Simulation summary

* Li4S3OH4 [Pm, no. 6]: MACE-MPA-0 (machine-learned potential) average volume per atom 14.0 A^3/atom
* Y3MgC [Pm-3m, no. 221]: SevenNet-0 (machine-learned potential) average volume per atom 24.7 A^3/atom
* AgCd3Ta6 [Amm2, no. 38]: HSE06 average volume per atom 18.8 A^3/atom
* PbAgCsF6 [P312, no. 149]: SevenNet-0 (machine-learned potential) average volume per atom 23.8 A^3/atom
* SnCo2Mn [P4/mmm, no. 123]: HSEsol (remark: doubtful) average volume per atom 13.7 A^3/atom; vs expt.: SnCo2Mn (Fm-3m): volume = 13.57 Å³/atom (diffraction)
* BeNa2GeSe3S [P1, no. 1], (001)-plane biaxial strain: -1.5%: PET-OMat-S (machine-learned potential) average volume per atom 23.6 A^3/atom
* In2AlAs3 [P6322, no. 182]: PBEsol+D3(BJ) average volume per atom 20.7 A^3/atom
* GaAgZr [P63/mmc, no. 194]: optPBE-vdW average volume per atom 18.7 A^3/atom
* Ga3Ir3TiHf2Mg3 [Imm2, no. 44]: PBEsol average volume per atom 15.6 A^3/atom
* zircon-type ScPO4 [I41/amd, no. 141]: PBEsol average volume per atom 10.4 A^3/atom; vs expt.: volume = 10.50 Å³/atom (diffraction)
* LuLiS2 [R-3m, no. 166]: r²SCAN+D4 average volume per atom 19.2 A^3/atom
* In2Ga3As5 [Imm2]: PET-OMat-S (machine-learned potential) average volume per atom 26.0 A^3/atom
* Zn2CdMgTe2S2 [P2, no. 3]: PBEsol average volume per atom 25.7 A^3/atom
* MoAlSb [I4mm]: PBEsol average volume per atom 16.8 A^3/atom
* AlCu2 [Cmmm, no. 65]: HSE06 (remark: doubtful: it relaxed to a cell whose proportions differ from the given one's by over 8%) average volume per atom 12.7 A^3/atom
* Zn7MgSSe7 [P3m1, no. 156]: PBEsol average volume per atom 22.4 A^3/atom